Crystal  Symmetry  Functional  Atomic volume [Å^3/atom]  measured
Li2Ag2GeS4  Ccce  r²SCAN  23.4  -
double perovskite InBiCs2Cl6  -  r2SCAN+rVV10  35.1  -
La3PI2  P3m1, No. 156  r2SCAN+rVV10  36.5  -
Rh2NpSi2  I4/mmm, No. 139  PBE  16.5  -
BeNiTi2Ge2  P-4m2, No. 115  r2SCAN+rVV10  13.5  -
Mo3B2  Cmmm, No. 65  r²SCAN  11.4  -
Co3UC  Pm-3m, No. 221  r²SCAN  12.4  -
sodium tetrahydroxyborate  I41/a, No. 88  r2SCAN+rVV10  7.6  NaH4BO4 (P21/c): volume = 8.88 Å³/atom (diffraction)
KMg4As3  R-3m  r2SCAN+rVV10  24.8  -
ZrInYO5  Cc, No. 9  r²SCAN  13.3  -
NiTa2Te2  C2/m, No. 12  r2SCAN+rVV10  23.4  -
lithium tetrabromogallate  P21/c, No. 14  HSE06+D3  27.1  -